Simulation summary

At the GGA-PBEsol level, rutile SnO2 [P42/mnm] (+3% biaxial strain in the (001) plane) (remark: without LO-TO splitting) shows a maximum zone-center phonon frequency (no LO-TO splitting) of 685 1/cm. Measurements on unstrained SnO2 (rutile, P42/mnm) find a highest zone-centre phonon of 777 cm⁻¹ (single crystal, B2g mode).

According to GFN1-xTB (tight binding), InGaPAs [R3m] (+1.2% biaxial strain in the (0001) plane) (remark: without LO-TO splitting) has a maximum zone-center phonon frequency (no LO-TO splitting) of 316 1/cm.

At the PET-OMAD-S+D3(BJ) (machine-learned potential) level, MgCd2ZnS4 [I-4] (remark: without LO-TO splitting) shows a maximum zone-center phonon frequency (no LO-TO splitting) of 372 1/cm.

At the GGA-PBEsol level, Ge2CO6 [C2] (remark: without LO-TO splitting) shows a maximum zone-center phonon frequency (no LO-TO splitting) of 1043 1/cm.

According to PET-OMat-S (machine-learned potential), a sheet of GeF4 (remark: without LO-TO splitting) has a maximum zone-center phonon frequency (no LO-TO splitting) of 783 1/cm.

At the GGA-PBEsol level, A15 Nb$_3$Pt [Pm$\bar{3}$n, no. 223] (at 4 GPa) (remark: without LO-TO splitting) shows a maximum zone-center phonon frequency (no LO-TO splitting) of 282 1/cm.

At the PBE+D3(BJ) level, Cd$_2$PI [R3m, no. 160] (-1% biaxial strain in the (0001) plane) (remark: without LO-TO splitting) shows a maximum zone-center phonon frequency (no LO-TO splitting) of 301 1/cm.

At the r²SCAN level, half-Heusler MgPtSb (remark: without LO-TO splitting) shows a maximum zone-center phonon frequency (no LO-TO splitting) of 239 1/cm.

According to SevenNet-l3i5+D3(BJ) (machine-learned potential), the lithium tantalum niobium oxide Li$_2$TaNbO$_6$ [C2, no. 5] (remark: without LO-TO splitting) has a maximum zone-center phonon frequency (no LO-TO splitting) of 743 1/cm.

At the PBE+D3(BJ) level, MgCdPI [P3m1, no. 156] (-0.5% biaxial strain in the (0001) plane) (remark: without LO-TO splitting) shows a maximum zone-center phonon frequency (no LO-TO splitting) of 400 1/cm.

According to LDA, Zn$_3$Bi$_2$ intermetallic [Pn$\bar{3}$m, no. 224] (remark: without LO-TO splitting) has a maximum zone-center phonon frequency (no LO-TO splitting) of 151 1/cm.

According to PET-MAD-S 1.6 (machine-learned potential), a two-dimensional structure of In$_2$SeS (+1.2% biaxial strain in its plane) (remark: without LO-TO splitting) has a maximum zone-center phonon frequency (no LO-TO splitting) of 271 1/cm.

According to GGA-PBE, half-Heusler YNiBi (remark: without LO-TO splitting) has a maximum zone-center phonon frequency (no LO-TO splitting) of 174 1/cm.

According to PET-OMat-S (machine-learned potential), Sc2GaAlN4 [P3m1] (at 3 GPa) (remark: without LO-TO splitting) has a maximum zone-center phonon frequency (no LO-TO splitting) of 735 1/cm.

According to GGA-PBEsol, the tin zinc oxide Sn$_3$Zn$_2$O$_5$ [I4/mmm, no. 139] (remark: without LO-TO splitting) has a maximum zone-center phonon frequency (no LO-TO splitting) of 558 1/cm.

According to GGA-PBEsol, L10 FePt [P4/mmm, no. 123] (+1.5% biaxial strain in the (001) plane, other dimensions held) (remark: without LO-TO splitting) has a maximum zone-center phonon frequency (no LO-TO splitting) of 225 1/cm.

According to GGA-PBEsol, the cesium sodium fluoride CsNaF$_2$ [P4/mmm, no. 123] (remark: without LO-TO splitting) has a maximum zone-center phonon frequency (no LO-TO splitting) of 253 1/cm.

According to GGA-PBEsol, tetragonal ZrO$_2$ (at 3 GPa) (remark: without LO-TO splitting) has a maximum zone-center phonon frequency (no LO-TO splitting) of 655 1/cm. In the lab, ZrO2 (tetragonal, P42/nmc) at ambient pressure shows a highest zone-centre phonon of 648 cm⁻¹ (powder, Raman spectroscopy).

According to PET-OMAD-S (machine-learned potential), the mercury zinc arsenide HgZn$_4$As$_3$ [P4/mmm, no. 123] (remark: without LO-TO splitting) has a maximum zone-center phonon frequency (no LO-TO splitting) of 203 1/cm.

At the PBE+D3(BJ) level, MoSSe [P$\bar{6}$m2, no. 187] (+1.5% biaxial strain in the (0001) plane, other dimensions held) (remark: without LO-TO splitting) shows a maximum zone-center phonon frequency (no LO-TO splitting) of 448 1/cm. As measured, MoSSe (P3m1) has a highest zone-centre phonon of 442 cm⁻¹ (film, 1 layer, 10 K, Raman).

At the r²SCAN level, Al$_2$PSb [P3m1, no. 156] (remark: without LO-TO splitting) shows a maximum zone-center phonon frequency (no LO-TO splitting) of 418 1/cm.

At the GGA-PBEsol level, a two-dimensional structure of Mg$_2$H$_2$O$_3$ (+0.75% biaxial strain in its plane) (remark: without LO-TO splitting) shows a maximum zone-center phonon frequency (no LO-TO splitting) of 3836 1/cm.

According to MACE-MPA-0 (machine-learned potential), the indium gallium phosphide In$_3$GaP$_4$ [Amm2, no. 38] (+2.25% shear strain between [100] and [010]) (remark: without LO-TO splitting) has a maximum zone-center phonon frequency (no LO-TO splitting) of 333 1/cm.

At the LCBOP (force field) level, a two-dimensional structure of C (+1.2% uniaxial strain in its plane, at right angles to a shortest lattice vector) (remark: without LO-TO splitting) shows a maximum zone-center phonon frequency (no LO-TO splitting) of 1505 1/cm.

According to GGA-PBE, Al2PAs [P-4m2] (+3% shear strain between [100] and [001]) (remark: without LO-TO splitting) has a maximum zone-center phonon frequency (no LO-TO splitting) of 406 1/cm.

At the PET-OMat-S (machine-learned potential) level, MnFeNi$_2$ intermetallic [Pmmm, no. 47] (remark: not the ground state; doubtful: it relaxed to a cell whose proportions differ from the given one's by over 8%; without LO-TO splitting) shows a maximum zone-center phonon frequency (no LO-TO splitting) of 275 1/cm.

According to GGA-PBE, rock-salt SiC [Fm$\bar{3}$m, no. 225] (+2.4% uniaxial strain along [111]) (remark: without LO-TO splitting) has a maximum zone-center phonon frequency (no LO-TO splitting) of 351 1/cm. Experimentally, unstrained SiC (3-layer polytype, F-43m) has a highest zone-centre phonon of 795 cm⁻¹ (Raman).

According to GGA-PBE, NiS [P42/mmc] (remark: without LO-TO splitting) has a maximum zone-center phonon frequency (no LO-TO splitting) of 408 1/cm. Experimentally, NiS (R3m) has a highest zone-centre phonon of 370 cm⁻¹ (Raman).

According to GGA-PBE, KRbAu$_2$ intermetallic [Fm$\bar{3}$m, no. 225] (remark: without LO-TO splitting) has a maximum zone-center phonon frequency (no LO-TO splitting) of 93 1/cm.

At the CHGNet 0.3.0 (machine-learned potential) level, cubic CsGeI$_3$ [Pm$\bar{3}$m, no. 221] (remark: without LO-TO splitting) shows a maximum zone-center phonon frequency (no LO-TO splitting) of 61 1/cm.

According to rigid-ion Morse (force field), Mg2ZnO3 [I4/mmm] (remark: without LO-TO splitting) has a maximum zone-center phonon frequency (no LO-TO splitting) of 653 1/cm.

At the GGA-PBE level, TiHfCN [P4/mmm, no. 123] (remark: without LO-TO splitting) shows a maximum zone-center phonon frequency (no LO-TO splitting) of 623 1/cm.